PbSiP2 in I-42d; PBEsol; volume 22 Å³/atom
FeRuPtAu5 in Pmm2; PBEsol; net magnetic moment 0.5 μB/atom
TlBiSTe in R3m, on the lattice of KBiSTe; HSE06; calculated smallest direct gap 1.061 eV
CsK2Cr3Te6 in C2/m, spins alternating (100) planes; PBEsol; calculated band gap 0.3 eV
Sr4As2ClBr in P-1, at 3 GPa; HSE06; lattice constant a 8.664 Å; lattice constant b 8.756 Å; lattice constant c 8.736 Å; density 4.330 g/cm³; mean distance to the nearest neighbour 3.021 Å; shortest distance from Br to its first shell of neighbours 3.115 Å
B2 CoGa in Pm-3m; WC; density of states within about 0.2 eV of the Fermi level 0.711 states/eV per atom; mean Fermi velocity 2.629 10⁵ m/s
Cs2PdZnBr6 in I4/mmm; PET-MAD-S 1.6 (machine-learned potential) (remark: without LO-TO splitting); highest zone-center phonon frequency 321 cm-1
Sn4Se3Te, isolated sheet, +1.5% biaxial strain in its plane; LDA; electron affinity 3.7 eV
Mo4InAlC2 in P-6m2; N12-SX; calculated band gap 0.0 eV
Hf2MnAu9 in P4/mmm; PBEsol (remark: without LO-TO splitting); highest zone-center phonon frequency 154 cm-1
Al2Si2P3Br3, isolated sheet; PBEsol (remark: doubtful); electron affinity 3.8 eV
USbAsO6, isolated sheet, +1% biaxial strain in its plane; r2SCAN+D3(BJ)+SOC (remark: doubtful); ionization energy 6.5 eV
Ti2SiC MAX phase; LAK (remark: doubtful); density of states within about 0.2 eV of the Fermi level 0.354 states/eV per atom
Pb2MnNSb in P4/mmm, on the lattice of Pb2CaNSb; SCAN; calculated band gap 0.0 eV
La2AsSb in R-3m; OFR2; density of states within about 0.4 eV of the Fermi level 0.188 states/eV per atom
C16H10HgN4O2 in P-1, at 2 GPa; PET-OMat-S+D3(BJ) (machine-learned potential); volume 9 Å³/atom; vs experiment: C16H10HgN4O2 (P-1) at ambient pressure: volume = 10.44 Å³/atom (85 K, diffraction)
Cd2SeS in Pmc21; rSCAN; mean electron effective mass 0.12 m_e
La12PdAuIn4 in P-62m, -2.25% biaxial strain in the (0001) plane; PET-OMat-S (machine-learned potential); volume 32 Å³/atom
TiCr2AlC2 in P63/mmc; PET-OMat-S (machine-learned potential); bulk modulus 157 GPa
HfSn2PtSe8 in P3m1; r2SCAN0; calculated band gap 1.5 eV
Ba2LuBiO6 in P4/mmm, P4/mmm order with 33% unlike pairs; AM05; calculated band gap 0.0 eV
MgP4O8 in P-1; HSE06; onset of strong absorption (10 per μm) 3.980 eV; reflectance at 589 nm 10.39 %; refractive index at 589 nm 1.944; extinction coefficient at 589 nm 0.103; refractive index at 193 nm 2.121; extinction coefficient at 193 nm 0.677
C5H10N2Te2 in C2/c, at 2 GPa; rVV10; volume 10 Å³/atom
Bi2RuFeO6 in R-3m; PBEsol; density of states within about 0.2 eV of the Fermi level 0.336 states/eV per atom; spin polarisation near the Fermi level -93.97 %; largest spin moment on one atom 3.716 μB